When WGeSi in I4mm is calculated with DFT-PBE, the density of states within about 0.2 eV of the Fermi level is 0.179 states/eV per atom and the mean Fermi velocity is 4.714 10⁵ m/s.

When a (10-11)-oriented CaAl2Si2-type BaCd2As2 surface (10.6 Å thick film) is calculated with DFT-PBE, the calculated band gap is 0.55 eV. Experiment gives bulk BaCd2As2 (P-3m1) a band gap of 0.73 eV (powder, photoluminescence).

We ran DFT-PBE on a (100)-oriented ordered Hf0.5Zr0.5Al3 surface in I4mm, no. 107 (4.0 Å thick film) (remark: doubtful: it includes the strain energy of another functional's geometry) and found that its surface energy is 1.73 J/m2.

We ran DFT-r2SCAN on the (001) surface of karrooite (MgTi2O5) in Cmcm (10.0 Å film) and found that its electron affinity is 3.65 eV.

We ran rev-vdW-DF2 on Cu3 S2 Se2 Ta1 in Cmm2, no. 35 and found that its hole mass (harmonic mean over directions) is 0.643 m_e.

When neutral Si_Ge (site 3 of 5) in Ge5 Si1 in Cm, no. 8 (biaxially strained by +1.5% in the (11-20) plane ({110} in cubic notation), cell of 24 atoms, germanium-rich conditions) is calculated with PET-OMat-S (machine-learned potential), the formation energy is 0.00 eV.

When the (11-20) surface of CaMg2Bi2 in P-3m1 (9.6 Å film) is calculated with DFT (LDA), the electron affinity is 3.77 eV.

When a free-standing 2D crystal of boron nitride in P-6m2, no. 187 (3L) is calculated with rev-vdW-DF2 (remark: doubtful: differences from other cells or methods may come from unequal k-meshes, smearings or other settings), the electron affinity is 1.56 eV. As measured, BN (cubic, F-43m) has an electron affinity of -0.3 eV.

We ran PBE+D3(BJ) on the (11-20) surface of SiPb in P63mc (4.4 Å film) (remark: doubtful: it includes the strain energy of another functional's geometry) and found that its surface energy is 0.65 J/m2.

When neutral Cd_i in Cd3 Hg1 S3 Se1 in P3m1, no. 156 (32-atom simulation cell) is calculated with DFT-r2SCAN, the largest shift of a host atom is 2.725 Å.

We ran r²SCAN+rVV10 on a (10-10)-oriented molybdenum mononitride surface in P63/mmc, no. 194 (9.9 Å thick film) and found that its work function is 4.90 eV. In the lab, MoN (phase not stated) shows a work function of 5.33 eV (capacitor top electrode material).

We ran MACE-MPA-0+D3(BJ) (machine-learned potential) on a neutral As vacancy (site 3 of 3) in Ga5AlP3As3 in Pmm2 (24-atom cell, from the pure elements) and found that its formation energy is 2.68 eV.

We ran DFT-r2SCAN on the (11-20) surface of LiBaBi in P-6m2 (4.9 Å film) (remark: doubtful: it includes the strain energy of another functional's geometry) and found that its surface energy is 0.56 J/m2.

When a free-standing 2D crystal of ordered Cd0.5Zn0.5Cl2 in C2/m, no. 12 (1L) is calculated with HSE06@PBE, the calculated band gap is 5.43 eV.

We ran DFT-PBE on N2 O2 W1 Zr1 in Pc, no. 7 and found that its lowest optical phonon at the zone centre (negative if imaginary) is 115.5 cm⁻¹ and its mean electronic relative permittivity is 10.15.

We ran DFT-PBEsol on a (100)-oriented Ge1 N2 O1 Si1 surface in P21, no. 4 (9.6 Å thick film) and found that its calculated band gap is 2.89 eV.